Calculated properties

We ran HSE on ilmenite NaNbO3 (remark: without LO-TO splitting) and found that its top optical phonon is 814 cm-1.
When trigonal BaMg2SbBi (P3m1, no. 156) is calculated with PET-OMAD-S (machine-learned potential) (remark: without LO-TO splitting), the top optical phonon is 225 cm-1.
When IrAgCu2 (P4/mmm) (at 10 GPa) is calculated with HISS (remark: without LO-TO splitting), the top optical phonon is 249 cm-1.
When cubic SiF4 (I-43m, no. 217) is calculated with rev-vdW-DF2 (remark: without LO-TO splitting), the top optical phonon is 943 cm-1.
When monoclinic Ba2N2Br (C2/c, no. 15) (uniaxial strain ∥ [100]: -2.4%, transverse dimensions constant) is calculated with PET-MAD-S 1.6 (machine-learned potential) (remark: without LO-TO splitting), the top optical phonon is 1351 cm-1.
When WTiSi2C4 (P3m1) is calculated with MACE-MPA-0 (machine-learned potential) (remark: without LO-TO splitting), the top optical phonon is 715 cm-1.
We ran r²SCAN on rhombohedral In3Al2As5 (R3m, no. 160) (remark: without LO-TO splitting) and found that its top optical phonon is 367 cm-1.
When orthorhombic Al2S2BrI (Pmm2, no. 25) is calculated with HSE06+D3 (remark: without LO-TO splitting), the top optical phonon is 408 cm-1.
When full-Heusler MnRh2Sn is calculated with HSE12 (remark: without LO-TO splitting), the top optical phonon is 223 cm-1.
When orthorhombic TiTaMo2 (Pmmm, no. 47) is calculated with SevenNet-l3i5 (machine-learned potential) (remark: without LO-TO splitting), the top optical phonon is 231 cm-1.
When rhombohedral La2Ge2Se (R-3m, no. 166) is calculated with r²SCAN (remark: without LO-TO splitting), the top optical phonon is 167 cm-1.
We ran GGA-PBEsol on tetragonal CaAu2Sn2 (I4/mmm, no. 139) (remark: without LO-TO splitting) and found that its top optical phonon is 194 cm-1.
We ran PET-MAD-S 1.6 (machine-learned potential) on tetragonal LaSr2Ca3 (P4/mmm, no. 123) (remark: without LO-TO splitting) and found that its top optical phonon is 147 cm-1.
We ran PET-OMAD-S (machine-learned potential) on rock-salt ScN (remark: without LO-TO splitting) and found that its top optical phonon is 340 cm-1. Experiment gives ScN (Fm-3m) a highest zone-centre phonon of 340.7 cm⁻¹ (film, spectroscopic ellipsometry).
When monoclinic CsAgAsCl6 (C2, no. 5) (+0.5% uniaxial strain parallel to [001]) is calculated with PET-OMAD-S (machine-learned potential) (remark: without LO-TO splitting), the top optical phonon is 273 cm-1.
We ran DFT-LDA on Pb2CdSSe2 (Imm2) (remark: without LO-TO splitting) and found that its top optical phonon is 193 cm-1.
We ran HSE03 on orthorhombic Zr2AuZn (Cmmm, no. 65) (remark: without LO-TO splitting) and found that its top optical phonon is 227 cm-1.
We ran WC on hexagonal RhSn (P6_3/mmc, no. 194) (in the unit cell of RhBi) (remark: without LO-TO splitting) and found that its top optical phonon is 172 cm-1.
When tetragonal ZnAl3 (I4/mmm, no. 139) is calculated with DFT-LDA (remark: without LO-TO splitting), the top optical phonon is 307 cm-1.
We ran r²SCAN+rVV10 on VTe2 (P-6m2) (+1% biaxial strain in the (0001) plane) (remark: without LO-TO splitting) and found that its top optical phonon is 292 cm-1.
We ran rVV10 on rhombohedral Rb2ZrCl6 (R-3, no. 148) (+3.6% biaxial strain parallel to (11-20), zero out-of-plane strain) (remark: without LO-TO splitting) and found that its top optical phonon is 312 cm-1.
We ran MACE-MPA-0 (machine-learned potential) on hexagonal TaS (P6_3/mmc, no. 194) (remark: without LO-TO splitting) and found that its top optical phonon is 399 cm-1.
When orthorhombic TiMo2TaSi4 (Pmm2, no. 25) (+3% uniaxial strain parallel to [010]) is calculated with r²SCAN (remark: without LO-TO splitting), the top optical phonon is 398 cm-1.
We ran DFT-LDA on tetragonal Cs2YbCl4 (I4/mmm, no. 139) (under 4.5 GPa pressure) (remark: without LO-TO splitting) and found that its top optical phonon is 352 cm-1.